Calculated properties

When yuanjiangite (AuSn) (+3% strain along the [1-100] axis, no transverse cell relaxation) is calculated with HISS (remark: without LO-TO splitting), the highest zone-center phonon is 156 cm⁻¹.
When ZnAl2O4 (Cmcm) is calculated with PBEsol (remark: without LO-TO splitting), the highest zone-center phonon is 737 cm⁻¹. As measured, ZnAl2O4 (Fd-3m) has a highest zone-centre phonon of 758 cm⁻¹ (single crystal, Raman).
When tantalum monoxide (R-3m) is calculated with HISS (remark: without LO-TO splitting), the highest zone-center phonon is 410 cm⁻¹.
When BaSiN2 (I-42d) is calculated with PET-MAD-S 1.6 (machine-learned potential) (remark: without LO-TO splitting), the highest zone-center phonon is 994 cm⁻¹.
When CaMnRhP2 (I-4m2) is calculated with LDA (remark: without LO-TO splitting), the highest zone-center phonon is 411 cm⁻¹.
We ran MACE-MPA-0 (machine-learned potential) on Al4N3P (P3m1) (remark: without LO-TO splitting) and found that its highest zone-center phonon is 747 cm⁻¹.
We ran r2SCAN on Rb2LiRhBr6 (P-3m1) (+3% strain along the [11-20] axis, no transverse cell relaxation) (remark: without LO-TO splitting) and found that its highest zone-center phonon is 285 cm⁻¹.
We ran r2SCAN on Zn6S3Se2Te (P3m1) (-0.75% biaxial strain in the (0001) plane) (remark: without LO-TO splitting) and found that its highest zone-center phonon is 333 cm⁻¹.
We ran PBEsol on Na2WOCl5 (I4mm) (remark: without LO-TO splitting) and found that its highest zone-center phonon is 958 cm⁻¹.
We ran PBEsol on SrNbSbO6 (Cm) (remark: without LO-TO splitting) and found that its highest zone-center phonon is 831 cm⁻¹.
We ran HSE06 on Ca3As2P (P-62m) (-1.5% uniaxial strain along [0001]) (remark: without LO-TO splitting) and found that its highest zone-center phonon is 415 cm⁻¹.
We ran PET-OMat-S (machine-learned potential) on Ba2H3Br (P-3m1) (remark: without LO-TO splitting) and found that its highest zone-center phonon is 869 cm⁻¹.